First-principles data

formula; space group; observed; method; remark; average volume per atom [Å3/atom]
CsRbIrClBr5; Imm2; -; DFT (PBEsol); -; 30.8
hexagonal Ta3Te4; P6_3/m, no. 176; -; DFT (PBEsol); -; 25.0
cubic CdHfF6; Fm-3m, no. 225; -; r2SCAN meta-GGA; -; 18.8
fcc Ag; -; volume = 16.87 Å³/atom (diffraction); SCC-DFTB (tight binding); -; 19.3
orthorhombic Cs2IrOCl5; Cmcm, no. 63; -; r2SCAN meta-GGA; -; 28.8
Mn4Al3GaGe4; I4mm; -; SOGGA; -; 14.3
rhombohedral RbYTlInI6; R3, no. 146; -; HSE06 hybrid DFT; -; 49.6
orthorhombic Y4Al3Zn3; Amm2, no. 38; -; r2SCAN meta-GGA; -; 21.9
Sr2AuO2Cl; R-3m; -; HSE06 hybrid DFT; -; 22.3
CaMgIn; P4/nmm; -; r2SCAN+SOC; -; 27.9
tetragonal Hf3Zn2Pb; P4/mmm, no. 123; -; r2SCAN meta-GGA; -; 19.6
tetragonal PtAu3; I4/mmm, no. 139; -; DFT (PBEsol); -; 16.5
orthorhombic ZnSiO3; Amm2, no. 38; ZnSiO3 (C2/c): volume = 11.05 Å³/atom (diffraction); HSE06 hybrid DFT; -; 13.1
orthorhombic Ag2SnSTe2; Cmc2_1, no. 36; -; HSE06 hybrid DFT; -; 30.4
monoclinic Li10CuAgO8; C2/m, no. 12; -; r2SCAN meta-GGA; -; 9.7
monoclinic In2GaTe3; C2/m, no. 12; -; r2SCAN meta-GGA; -; 28.7
In2AuCoSb2; R-3m; -; r2SCAN meta-GGA; -; 22.4
trirutile Cr2WO6; -; volume = 10.28 Å³/atom (diffraction); MACE-MPA-0 (machine-learned potential); not the ground state; 11.0
monoclinic La4Se3SO4; Cm, no. 8; -; DFT (PBEsol); -; 19.9
monoclinic Sc6Bi2Se11S; Pm, no. 6; -; DFT (PBEsol); -; 23.1
Ag2In2Te3Se; Pc; -; DFT (PBEsol); -; 31.5
trigonal HfTiN; P3m1, no. 156; -; r2SCAN meta-GGA; -; 14.0
tetragonal Mg4Au5Al; P4/mmm, no. 123; -; MACE-MPA-0 (machine-learned potential); -; 17.6
orthorhombic CaPtAs; Pmc2_1, no. 26; -; r2SCAN meta-GGA; -; 21.3
Sr2OTe; Cmcm; -; r2SCAN+D3(BJ)-ATM; -; 28.1
hexagonal CaNiPd3Ga6; P-6m2, no. 187; -; HSE06 hybrid DFT; -; 16.4
monoclinic TaW4S8Se2; Cm, no. 8; -; r2SCAN+D3(BJ); -; 18.7
monoclinic CaV2O6; C2/c, no. 15; -; HSE06 hybrid DFT; -; 16.2
orthorhombic TiRu3P2; Pmc2_1, no. 26; -; PET-MAD-S 1.6 (machine-learned potential); -; 13.3
TiO2; P6222; TiO2 (P42/mnm): volume = 10.41 Å³/atom (diffraction); rigid-ion Morse (force field); -; 19.2
La4Cu2O; I4/mmm; -; DFT (PBEsol); -; 24.5
monoclinic CsRbH2Br2Cl2; C2, no. 5; -; DFT (PBEsol); -; 29.9